DFT results

At the PBEsol level, the neutral V_Ba defect in orthorhombic Ba2CuO3 (barium copper oxide) in Immm (30-atom cell) shows an average DOS within approximately ±0.4 eV of the Fermi level of 0.239 states/eV per atom.

At the PBEsol level, a (100)-oriented surface of orthorhombic MnVO4 (manganese vanadium oxide) in Cmmm (9.4 Å film) shows an average nearest-neighbor distance ⟨d_NN⟩ of 1.828 angstrom, a separation of the film's two opposite outermost atomic planes of 8.759 angstrom and a minimum distance between any two atoms of 1.720 angstrom.

At the PBE+D3(BJ) level, Zn2PI in R3m shows a lowest Γ-point phonon frequency excluding acoustic modes (imaginary reported as negative) of 46.12 1/cm.

According to PBE, a (001)-oriented surface of cubic stannic sulfide in Fd-3m (5.3 Å film) has a calculated bandgap energy of 1.16 eV. Experiment gives bulk SnS2 (CdI2 type, berndtite, P-3m1) a band gap of 2.2 eV.

According to HSE06@PBE, the (11-20) surface of LaLuO3 in P3m1 (5.6 Å film) has a calculated lowest direct bandgap of 4.446 eV. In the lab, bulk LaLuO3 (perovskite, Pnma) shows an optical gap of 5.6 eV.

According to LDA (VWN), a (110)-oriented surface of monoclinic NbW2Si6 (niobium tungsten silicide) in C2/m (8.6 Å film) has an average DOS within approximately ±0.2 eV of the Fermi level of 0.442 states/eV per atom.

According to r2SCAN, the neutral Zr_Ti defect (site 3 of 3) in monoclinic ZrTi3O8 (zirconium titanium oxide) in Cm (36-atom cell) has a calculated widest DOS gap near the Fermi level E_F of 2.868 eV and a calculated HOMO-LUMO energy gap ΔE_HL of 2.868 eV.

At the PW91 level, a (11-20)-oriented surface of rhombohedral InGaTe2 (indium gallium telluride) in R-3m (8.3 Å film) shows an average DOS within approximately ±0.2 eV of the Fermi level of 0.404 states/eV per atom.

At the PBE level, zinc-blende HfC in F-43m shows an average volume per atom of 16.0 Å³ per atom.

At the PBEsol level, orthorhombic Cs4SnTe2S2 in Cmm2 shows a calculated bandgap energy of 1.54 eV.

According to rev-vdW-DF2, TiNbAlC in P-6m2 has an average DOS within approximately ±0.4 eV of the Fermi level of 0.345 states/eV per atom.

According to PBE, a (11-20)-oriented surface of rhombohedral TiSiC2 in R3m (9.6 Å film) has a conduction band minimum below the vacuum level of 3.46 eV.

At the SevenNet-0 (machine-learned potential) level, trigonal Fe-Co compound FeCo2 in P-3m1 (remark: doubtful: it relaxed to a cell whose proportions differ from the given one's by over 8%) shows an E_form of 0.03 eV atom⁻¹.

At the PBE+D3 level, monoclinic CdGeI4 in Pm shows a calculated bandgap energy of 1.81 eV.

According to HSE06, a (11-20)-oriented surface of trigonal Li2ClBr in P3m1 (16.0 Å film) has a calculated bandgap energy of 6.48 eV.

According to PBE0@PBE, BaNCSCl in P21/m has a calculated lowest direct bandgap of 6.019 eV.

At the LAK level, the (11-20) surface of MgCd3ZnTe5 in R3m (6.8 Å film) (remark: doubtful: it includes the strain energy of another functional's geometry) shows a surface energy of 0.31 J/m².

According to PET-OMat-S (machine-learned potential), V substituting for Si (site 1 of 2) in GeSi2N4 in P21/m (1 in 8) has a substitution energy E_sub of 1.75 eV.

According to PBE, the neutral V_As defect (site 2 of 5) in monoclinic Ga4AlAs5 (gallium aluminum arsenide) in Cm (30-atom cell, from the pure elements) has an E_form of 3.38 eV.

At the PBE level, a (111)-oriented surface of α-elemental iron (14.6 Å film) (remark: doubtful: it includes the strain energy of another functional's geometry) shows a surface energy of 2.81 J/m². Measurements on Fe (bcc, Im-3m) find a mean surface energy of 2.1 J/m².

At the HSE06@PBE level, a (11-20)-oriented surface of trigonal Cd2SeTe in P3m1 (4.4 Å film) shows a VBM depth below vacuum of 6.19 eV.

According to PBE0, the neutral As_i defect in tetragonal In2SbAs in P-4m2 (32-atom cell) has a calculated widest DOS gap near the Fermi level E_F of 1.102 eV, a calculated HOMO-LUMO energy gap ΔE_HL of 1.102 eV, a total magnetic moment per cell of 1 Bohr magnetons and a maximum spin magnetic moment on a single atom of 0.056 Bohr magnetons. Experimentally, InAs0.50Sb0.50 (alloy, zinc blende, F-43m) has a band gap of 0.11 eV (film, 5 K, magneto-infrared transmission).

At the HSE06 level, a sheet of MoSeTe shows a calculated bandgap energy of 1.95 eV.

According to r2SCAN, the Y_Ba defect (next to 6 Al, 7 Ba, 2 Bi and 1 In) in orthorhombic Ba-In-Al-Bi compound Ba10InAl10Bi in Pmm2 (10% Y) has a unit cell dimension a of 6.062 angstrom, a b of 11.23 angstrom, a c-axis length of 10.42 angstrom, an average nearest-neighbor distance at the 16-coordinate dopant site of 3.947 angstrom and a per-atom volume change ΔV/V_0 of -1.854 %.

According to PET-OMat-S (machine-learned potential), hexagonal Sr3GaN3 (strontium gallium nitride) in P63/m has a bulk modulus B of 60 GPa.

At the r2SCAN level, a (11-20)-oriented surface of rhombohedral In4NAs3 in R3m (4.1 Å film) shows a VBM depth below vacuum of 5.50 eV.

According to PBE, a neutral O interstitial in monoclinic ZrO2 in P21/c (24-atom cell, Zr-rich) (remark: doubtful: it includes the strain energy of another functional's geometry) has an E_form of 6.85 eV.

At the HSE06 level, the neutral V_P defect (site 1 of 5) in monoclinic In4AlP5 (indium aluminum phosphide) in Cm (30-atom cell) (remark: doubtful) shows a total magnetic moment per cell of 0.500 Bohr magnetons and a maximum spin magnetic moment on a single atom of 0.053 Bohr magnetons.

According to r2SCAN, a neutral Al-on-B antisite in MoAlB MAB phase in Cmcm (30-atom cell) has an average DOS within approximately ±0.4 eV of the Fermi level of 0.200 states/eV per atom.

At the PBEsol level, titanium(III) nitride shows a unit cell dimension a of 4.210 angstrom, a density of 5.506 g cm⁻³, an average nearest-neighbor distance ⟨d_NN⟩ of 2.105 angstrom and a minimum distance between any two atoms of 2.105 angstrom. When it is measured, a = 4.23 Å and the density is 5.43 g/cm³ (theoretical (fully dense) value).

At the PBE level, a (100)-oriented surface of tetragonal ZrHfO4 (zirconium hafnium oxide) in I-4m2 (8.1 Å film) shows an average nearest-neighbor distance ⟨d_NN⟩ of 2.002 angstrom, a separation of the film's two opposite outermost atomic planes of 6.290 angstrom and a minimum distance between any two atoms of 1.942 angstrom.

At the Stillinger-Weber (force field) level, Zn5CdS6 in P31m shows an average volume per atom of 20.6 Å³ per atom.